Calculated properties

Compound, Symmetry, Case, experiment, Functional, Result
Y2Ir5B4, Fmmm, -, -, r²SCAN, modulus of elasticity in shear 121 GPa; E-modulus 309 GPa
Ca2Fe2O7, Fd-3m, -, -, r2SCAN+U, average volume per atom 11 Å³/atom
KAlSbCl7, R3, -, -, GGA-PBE, heat of formation -1.4 eV atom⁻¹
Be5CN2, P63mc, -, -, r²SCAN, bulk modulus B_0 207 GPa
TiO2, C2/m, without spin polarization, TiO2 (P42/mnm): volume = 10.40 Å³/atom (diffraction), r2SCAN+U+rVV10, average volume per atom 11 Å³/atom
ordered MgSe0.5S0.5, I-42d, -, -, HSEsol, magnetization M 0.0 μ_B/atom
α-CoV2O6, C2/m, "double counting: following, kelvin: 600", -, "PBEsol+DMFT at 600 K, paramagnetic", DMFT band gap in the paramagnetic phase 2.0 eV; maximum single-axis long-lived local moment of the paramagnetic phase from DMFT 2.8 μ_B; largest single-axis instantaneous local moment from dynamical mean-field theory 2.85 μ_B
Sc2MnCo4Al, R-3m, -, -, r²SCAN, density ρ 6.31 g/cm3; cohesive energy E_c 4.52 eV atom⁻¹; DOS at E_F 0.333 per eV per atom